DFT-PBEsol run on ThNBr (P4/nmm) (remark: doubtful: it relaxed to a cell whose proportions differ from the given one's by over 8%) finished: atomic volume = 21 Å³/atom
PET-OMAD-S (machine-learned potential) run on RbKCl2 (P4/mmm), 1 + 1 superlattice finished: B_0 = 20 GPa; vs experiment: K0.5Rb0.5Cl (alloy, rock salt, Fm-3m): bulk modulus 16.9 GPa (300 K, adiabatic, from single-crystal constants, resonance)
DFT-r2SCAN run on NiCoGe4 (#166) finished: atomic volume = 15 Å³/atom
PBE+D3(BJ) run on InTe, sheet, two layers, turned 180°, Te over Te finished: CBM depth below vacuum = 3.9 eV
PBE+D3(BJ) run on SnZrSe2S2 (#156), 2 + 2 superlattice finished: atomic volume = 24 Å³/atom
r2SCAN+D4 run on ordered MgS0.25Se0.25Te0.5 (#99) finished: electron band mass = 0.29 m0
PET-OMat-S (machine-learned potential) run on L12 PtFe3 finished: atomic volume = 13 Å³/atom; vs experiment: volume 12.97 Å³/atom (diffraction)
rVV10 run on ordered Ge0.75Sn0.25 (#156) finished: density of states N(E) averaged over approximately E_F ± 0.4 eV = 0.135 states/eV per atom
WC run on Mg3SSe2 (#119) (remark: doubtful: it includes the strain energy of another functional's geometry) finished: formation enthalpy = -1.3 eV/atom
DFT-HSE06 run on InS, sheet, two layers, turned 180°, S over a hollow finished: CBM depth below vacuum = 4.4 eV
HSEsol run on BiSbSe2Te, sheet (remark: doubtful) finished: VBM depth below vacuum = 6.0 eV
PBE+D3(BJ) run on Bi2Se3, sheet, two layers, parallel, Se over Se finished: a = 4.114 angstrom, mean nearest-neighbour distance = 2.898 angstrom, distance between the outermost atomic planes = 17.58 angstrom, distance between the centres of the two layers = 10.53 angstrom
DFT-PBE run on Ir2TiW (#25) (remark: doubtful: it includes the strain energy of another functional's geometry) finished: formation enthalpy = -0.5 eV/atom
DFT-PBEsol run on HgPbSe2 (#156) finished: calculated density = 7.036 g/cm³, mean nearest-neighbour distance = 2.723 angstrom, a = 4.348 angstrom, c = 8.154 angstrom, average distance between Pb and its 4 nearest neighbours = 2.953 angstrom
vdW-DF-cx run on PtPdCoFeB4 (#1), 2 + 2 superlattice (remark: doubtful: it includes the strain energy of another functional's geometry) finished: formation enthalpy = -0.2 eV/atom
MACE-MPA-0 (machine-learned potential) run on In2AlGaP2As2 (P1), 2 + 2 superlattice finished: atomic volume = 25 Å³/atom